Calculated properties

At the PBE+D3(BJ) level, a nanosheet of HfZrS3Te (space group Cm) (1L nanosheet) shows a computed band gap of 0.00 eV.
At the LDA level, Ga3Sb2As (space group Cm) shows a computed band gap of 0.00 eV.
Measurements on V2O5 (Pmmn) find a band gap of 2.17 eV (n-type, bulk oxide). According to r²SCAN, orthorhombic divanadium pentoxide (space group Pmmn) has a computed band gap of 2.12 eV.
When MgSe (zinc blende, F-43m) is measured, the band gap is 4.05 eV (300 K). At the GW (G0W0@PBE) level, rocksalt magnesium selenide shows a computed band gap of 2.82 eV.
According to PBE, a (010)-oriented surface of disodium telluride (space group Pnma) (9.6 Å thick film) has a computed band gap of 1.64 eV.
According to PBE0@PBE, KInS2 (space group R-3m) has a computed band gap of 3.53 eV.
Experimentally, Si0.5Ge0.5 (alloy, amorphous) has an optical gap of 1.43 eV (film, hydrogenated a-Si,Ge:H, about 50 at.% Ge, magnetron sputtered, Tauc plot). At the LDA level, a (11-20)-oriented surface of ordered Si0.5Ge0.5 (space group P3m1) (film thickness: 5.9 Å, termination: H) shows a computed band gap of 1.46 eV.
At the HSE06@PBE level, CsGeBr2Cl (space group Cm) shows a computed band gap of 1.90 eV.
At the PBE level, the (110) surface of NiIr (space group P4/mmm) (15.1 Å film) shows a computed band gap of 0.00 eV.
According to LDA, the (110) surface of Pt2CdZn (space group P4/mmm) (6.1 Å film) has a computed band gap of 0.00 eV.
According to HSE06@PBE, a sheet of Al2SeS (space group P3m1) (4 layers) has a computed band gap of 2.20 eV.
According to HSE06+D3(BJ)-ATM, ordered Sn2.5Ge0.5N4 (space group Pm) has a computed band gap of 1.56 eV.
According to HSE06@PBE, Cd2PI (space group R3m) has a computed band gap of 0.83 eV.
At the r²SCAN level, a (100)-oriented film of IrRh5 (parent-cubic {111} orientation, with a thickness of about 13 Å) shows a computed band gap of 0.00 eV.
Measurements on WSSe (R3m) find an optical gap of 1.77 eV (film, 1 layer, 295 K, micro-photoluminescence peak). According to HSE06@PBE, WSSe (space group R3m) has a computed band gap of 1.24 eV.
At the HSEsol level, a (001)-oriented film of ferrous disulfide (around 8 angstroms thick, outermost sulfur swapped out for tellurium) shows a computed band gap of 1.34 eV.